Computed values

Crystal & Symmetry & System & Method & Volume [Å³ per atom] & experiment \\
\hline
ordered W₀.₅Mo₀.₅S₂ & P6̄m2 & +4.5% biaxial strain in the (0001) plane & PET-OMAD-S+D3(BJ) (machine-learned potential) & 17.6 & - \\
FeB-type YPt & - & -1.2% uniaxial strain along [001] & DFT (PBEsol) & 21.3 & - \\
MgIn2GeO6 & P-6m2 & - & DFT (LDA) & 11.5 & - \\
Zr₃SiO₈ & P4̄3m & +1.2% uniaxial strain along [110] & rigid-ion Morse (force field) & 10.8 & - \\
CdSb & P6₃mc & - & PET-OMat-S (machine-learned potential) & 33.7 & CdSb (Pbca): volume = 28.46 Å³/atom (diffraction) \\
C54 TiGe₂ & - & - & PET-OMAD-S (machine-learned potential) & 15.5 & volume = 15.97 Å³/atom (diffraction) \\
Sr2NiCoO6 & P4/mmm & -2.4% biaxial strain in the (100) plane & DFT (PBEsol) & 10.5 & - \\
C1b PtMnSb & - & - & DFT (PBEsol) & 19.3 & volume = 19.96 Å³/atom (diffraction) \\
La₂ZnVO₆ & P4/mmm & - & MACE-MPA-0 (machine-learned potential) & 12.2 & - \\
Mg₂AlNbO₆ & R3 & R3 order with 46% unlike pairs & DFT (PBE) & 10.5 & - \\
Co2AgPd2Si5 & P4mm & - & DFT (PBEsol) & 13.0 & - \\
Fe₃RhN & Pm3̄m & -1.6% biaxial strain in the (111) plane & DFT (LDA) & 10.0 & - \\
IrNi3Si4 & Pm & - & optB86b-vdW & 12.8 & - \\
SrTiN₂ & P4/nmm & at 5 GPa & MACE-MPA-0+D3(BJ) (machine-learned potential) & 13.9 & - \\
NaLiSiH₆ & F4̄3m & +0.5% uniaxial strain along [111] & DFT (PBE) & 9.8 & - \\
Lu₃Mn₃Ga₂Si & P6̄ & -3% biaxial strain in the (0001) plane & PET-OMat-S (machine-learned potential) & 17.8 & unstrained Lu3Mn3Ga2Si (P-62m): volume = 18.78 Å³/atom (diffraction) \\
ordered Al₂Se₁.₅Te₁.₅ & P2/m & -1.5% biaxial strain in the (001) plane & PBE+D3(BJ) & 23.4 & - \\
ordered HfS₁.₇₅Se₀.₂₅ & R3m & - & DFT (PBE) & 23.8 & - \\
SrLa₂HfO₆ & P2₁/c & - & DFT (LDA) & 14.6 & - \\
CdGeN₂ & P3m1 & +3% biaxial strain in the (0001) plane & PET-OMat-S (machine-learned potential) & 14.7 & - \\
brownmillerite Sr2In2O5 & Ima2 & +0.8% uniaxial strain along [100] & DFT (PBEsol) & 15.5 & unstrained Sr2In2O5 (Ima2): volume = 15.46 Å³/atom (diffraction) \\
ordered In₀.₅Ga₁.₅O₃ & Cm & -2% biaxial strain in the (010) plane & PET-OMat-S (machine-learned potential) & 11.6 & - \\
MgZnGeO4 & I212121 & - & rigid-ion Morse (force field) & 12.2 & - \\
15R-ZnS & - & - & PET-MAD-S 1.6 (machine-learned potential) & 19.6 & volume = 19.85 Å³/atom (15-layer polytype, diffraction) \\